DFT-HSE06 run on trigonal cadmium oxide (CdO) (P3m1) finished: strong optical absorption onset E_onset at 10 μm⁻¹ = 1.447 eV, reflectance at 589 nm = 15.32 %, 589 nm refractive index = 2.077, k (589 nm) = 0.586, 193 nm refractive index = 1.818, k (193 nm) = 0.597 [observed: CdO (Fm-3m): refractive index 2.49 (at 670.8 nm, 298 K)]
DD-RSH-CAM run on ZnO (F-43m) finished: strong optical absorption onset E_onset at 10 μm⁻¹ = 3.318 eV, reflectance at 589 nm = 11.84 %, 589 nm refractive index = 2.049, k (589 nm) = 0.000, 193 nm refractive index = 1.879, k (193 nm) = 0.425 [observed: ZnO (P63mc): refractive index 2.02 (average, white pigment)]
DFT-HSE06 run on orthorhombic ordered Mg0.4Cd0.4Zn0.2S (Imm2) finished: strong optical absorption onset E_onset at 10 μm⁻¹ = 4.306 eV, reflectance at 589 nm = 14.43 %, 589 nm refractive index = 2.225, k (589 nm) = 0.000, 193 nm refractive index = 2.974, k (193 nm) = 1.146
DFT-HSE06 run on stannite copper zinc germanium sulfide (I-42m) finished: strong optical absorption onset E_onset at 10 μm⁻¹ = 3.000 eV, reflectance at 589 nm = 20.96 %, 589 nm refractive index = 2.687, k (589 nm) = 0.077, 193 nm refractive index = 2.501, k (193 nm) = 1.324 [observed: Cu2ZnGeS4 (I-4): refractive index 2.65 (at 886 nm, variable-angle spectroscopic ellipsometry)]
r²SCAN0 run on trigonal Ba3Ga3Si2SbO14 (P321) finished: strong optical absorption onset E_onset at 10 μm⁻¹ = 7.191 eV, reflectance at 589 nm = 6.639 %, 589 nm refractive index = 1.694, k (589 nm) = 0.000, 193 nm refractive index = 1.910, k (193 nm) = 0.000
EV93 run on orthorhombic Sr2ZnPBi (Cmc2_1), under an applied pressure of 4 GPa finished: strong optical absorption onset E_onset at 10 μm⁻¹ = 1.693 eV, reflectance at 589 nm = 39.26 %, 589 nm refractive index = 4.156, k (589 nm) = 0.884, 193 nm refractive index = 1.265, k (193 nm) = 1.898
DSH run on monoclinic YLuH2O2S2 (Pm), ε_biax = +1.2% in the (001) plane finished: strong optical absorption onset E_onset at 10 μm⁻¹ = 5.406 eV, reflectance at 589 nm = 12.48 %, 589 nm refractive index = 2.092, k (589 nm) = 0.000, 193 nm refractive index = 2.882, k (193 nm) = 0.826
DFT-PBEsol run on CaPbC2O6 (R-3) finished: strong optical absorption onset E_onset at 10 μm⁻¹ = 4.223 eV, reflectance at 589 nm = 10.76 %, 589 nm refractive index = 1.977, k (589 nm) = 0.000, 193 nm refractive index = 2.249, k (193 nm) = 0.892
DFT-HSE06 run on zincblende magnesium selenide, ε_biax = +1.5% in the (001) plane finished: strong optical absorption onset E_onset at 10 μm⁻¹ = 4.774 eV, reflectance at 589 nm = 13.09 %, 589 nm refractive index = 2.134, k (589 nm) = 0.000, 193 nm refractive index = 2.909, k (193 nm) = 1.706 [observed: unstrained MgSe (halite type, Fm-3m): refractive index 2.48 (at 589 nm)]
DFT-HSE06 run on trigonal SrBi2O6 (P-31m), [11-20] axis strained uniaxially by +2% finished: strong optical absorption onset E_onset at 10 μm⁻¹ = 3.414 eV, reflectance at 589 nm = 12.65 %, 589 nm refractive index = 2.104, k (589 nm) = 0.000, 193 nm refractive index = 1.990, k (193 nm) = 0.599
r²SCANh run on hexagonal Na2TaVS4 (P-62m) finished: strong optical absorption onset E_onset at 10 μm⁻¹ = 1.727 eV, reflectance at 589 nm = 42.59 %, 589 nm refractive index = 4.107, k (589 nm) = 1.592, 193 nm refractive index = 2.236, k (193 nm) = 1.571
TASK run on tetragonal AgH4WNSe4 (I-4), keeping the AgH4WNS4 lattice finished: strong optical absorption onset E_onset at 10 μm⁻¹ = 1.974 eV, reflectance at 589 nm = 35.15 %, 589 nm refractive index = 3.596, k (589 nm) = 1.030, 193 nm refractive index = 1.617, k (193 nm) = 1.256
rev-vdW-DF2 run on trigonal Zr2PtS6 (P-31m) finished: strong optical absorption onset E_onset at 10 μm⁻¹ = 1.392 eV, reflectance at 589 nm = 40.04 %, 589 nm refractive index = 3.482, k (589 nm) = 1.772, 193 nm refractive index = 1.838, k (193 nm) = 1.540
DFT-HSE06 run on monoclinic indium niobate (InNbO4) (P2/c), [010] axis strained uniaxially by +0.5% finished: strong optical absorption onset E_onset at 10 μm⁻¹ = 5.210 eV, reflectance at 589 nm = 13.48 %, 589 nm refractive index = 2.160, k (589 nm) = 0.000, 193 nm refractive index = 2.578, k (193 nm) = 1.456
r²SCAN+D3(BJ) run on hexagonal ordered Ga0.5Al0.5Se (P-6m2), ε_biax = -1% in the (0001) plane finished: strong optical absorption onset E_onset at 10 μm⁻¹ = 3.148 eV, reflectance at 589 nm = 23.80 %, 589 nm refractive index = 2.905, k (589 nm) = 0.002, 193 nm refractive index = 1.904, k (193 nm) = 2.302
rev-vdW-DF2 run on SnGeO2 (Pc), +0.5% biaxial strain in the (010) plane finished: strong optical absorption onset E_onset at 10 μm⁻¹ = 2.915 eV, reflectance at 589 nm = 23.78 %, 589 nm refractive index = 2.903, k (589 nm) = 0.031, 193 nm refractive index = 1.536, k (193 nm) = 1.234
TASK run on B20 RuGe (P2_13), [001] axis strained uniaxially by +0.75% finished: strong optical absorption onset E_onset at 10 μm⁻¹ = 0.404 eV, reflectance at 589 nm = 49.91 %, 589 nm refractive index = 4.905, k (589 nm) = 2.074, 193 nm refractive index = 2.659, k (193 nm) = 2.553
B3PW91 run on K2HfHF5 (Amm2), at 4 GPa finished: strong optical absorption onset E_onset at 10 μm⁻¹ = 7.331 eV, reflectance at 589 nm = 5.031 %, 589 nm refractive index = 1.578, k (589 nm) = 0.000, 193 nm refractive index = 1.769, k (193 nm) = 0.000
AM05 run on orthorhombic NaAu3ZrSe2S2 (Cmm2) finished: strong optical absorption onset E_onset at 10 μm⁻¹ = 1.864 eV, reflectance at 589 nm = 31.81 %, 589 nm refractive index = 3.397, k (589 nm) = 0.769, 193 nm refractive index = 2.328, k (193 nm) = 1.350
HSE06+D3(BJ) run on monoclinic sulphur trioxide (SO3) (P2_1/c), under +4.5% shear between [001] and [010] finished: strong optical absorption onset E_onset at 10 μm⁻¹ = 8.477 eV, reflectance at 589 nm = 5.789 %, 589 nm refractive index = 1.634, k (589 nm) = 0.000, 193 nm refractive index = 1.802, k (193 nm) = 0.000
HSE06+D3 run on rhombohedral indium(III) sulfide (In2S3) (R-3m) finished: strong optical absorption onset E_onset at 10 μm⁻¹ = 3.379 eV, reflectance at 589 nm = 21.75 %, 589 nm refractive index = 2.743, k (589 nm) = 0.111, 193 nm refractive index = 2.445, k (193 nm) = 2.035 [observed: In2S3 (γ, P-3m1): refractive index 2.84 (300 K, Sb-doped)]
revTPSS run on high-pressure clinoenstatite (magnesium metasilicate) (C2/c), ε_biax = +1% in the (100) plane finished: strong optical absorption onset E_onset at 10 μm⁻¹ = 6.487 eV, reflectance at 589 nm = 6.993 %, 589 nm refractive index = 1.719, k (589 nm) = 0.000, 193 nm refractive index = 1.980, k (193 nm) = 0.150 [observed: unstrained MgSiO3 (clinoenstatite, P21/c): refractive index 1.66 (at 589 nm)]
DFT (LDA) run on chalcopyrite CuBSe2 (I-42d) finished: strong optical absorption onset E_onset at 10 μm⁻¹ = 2.510 eV, reflectance at 589 nm = 34.22 %, 589 nm refractive index = 3.818, k (589 nm) = 0.038, 193 nm refractive index = 2.688, k (193 nm) = 1.961
DFT-PBEsol run on orthorhombic titanium dioxide (TiO2) (Ama2), keeping the GeO2 lattice finished: strong optical absorption onset E_onset at 10 μm⁻¹ = 4.172 eV, reflectance at 589 nm = 13.13 %, 589 nm refractive index = 2.136, k (589 nm) = 0.000, 193 nm refractive index = 2.067, k (193 nm) = 1.138 [observed: unstrained TiO2 (anatase, I41/amd): refractive index 2.6 (at 589 nm, single value)]
DFT-HSE06 run on coesite (silica) finished: strong optical absorption onset E_onset at 10 μm⁻¹ = 9.377 eV, reflectance at 589 nm = 4.621 %, 589 nm refractive index = 1.548, k (589 nm) = 0.000, 193 nm refractive index = 1.647, k (193 nm) = 0.000 [observed: refractive index 1.599 (coesite, monoclinic, at 589 nm)]
DFT-r2SCAN run on monoclinic lanthanum disilicate (La2Si2O7) (C2/m), under an applied pressure of 10 GPa finished: strong optical absorption onset E_onset at 10 μm⁻¹ = 6.252 eV, reflectance at 589 nm = 8.825 %, 589 nm refractive index = 1.845, k (589 nm) = 0.000, 193 nm refractive index = 2.443, k (193 nm) = 0.300 [observed: La2Si2O7 (phase not stated) at ambient pressure: refractive index 1.752 (at 589 nm, least principal value)]
DFT-r2SCAN run on monoclinic In3GaAl2As6 (Cm), ε_biax = +1.2% in the (001) plane finished: strong optical absorption onset E_onset at 10 μm⁻¹ = 2.063 eV, reflectance at 589 nm = 36.57 %, 589 nm refractive index = 3.985, k (589 nm) = 0.530, 193 nm refractive index = 1.246, k (193 nm) = 2.621
DFT-HSE06 run on trirutile-type MgBi2O6, ε_biax = +1% in the (001) plane finished: strong optical absorption onset E_onset at 10 μm⁻¹ = 2.923 eV, reflectance at 589 nm = 17.26 %, 589 nm refractive index = 2.401, k (589 nm) = 0.202, 193 nm refractive index = 1.866, k (193 nm) = 0.830
DFT-HSE06 run on BaGa4O7 (Pmn21) finished: strong optical absorption onset E_onset at 10 μm⁻¹ = 5.270 eV, reflectance at 589 nm = 7.686 %, 589 nm refractive index = 1.767, k (589 nm) = 0.000, 193 nm refractive index = 2.009, k (193 nm) = 0.311
DFT-HSE06 run on tetragonal YAlO2S (P4mm), biaxially strained by -3.6% in the (001) plane, cell otherwise fixed finished: strong optical absorption onset E_onset at 10 μm⁻¹ = 5.569 eV, reflectance at 589 nm = 12.33 %, 589 nm refractive index = 2.082, k (589 nm) = 0.000, 193 nm refractive index = 2.728, k (193 nm) = 0.427
r²SCAN+D3(BJ) run on AgSbS2 (Pnma) finished: strong optical absorption onset E_onset at 10 μm⁻¹ = 2.034 eV, reflectance at 589 nm = 38.39 %, 589 nm refractive index = 4.180, k (589 nm) = 0.556, 193 nm refractive index = 1.749, k (193 nm) = 1.819
DFT-PBEsol run on tetragonal ordered KTa0.25Nb0.75N2 (P-4) finished: strong optical absorption onset E_onset at 10 μm⁻¹ = 2.584 eV, reflectance at 589 nm = 25.74 %, 589 nm refractive index = 3.060, k (589 nm) = 0.000, 193 nm refractive index = 1.947, k (193 nm) = 1.429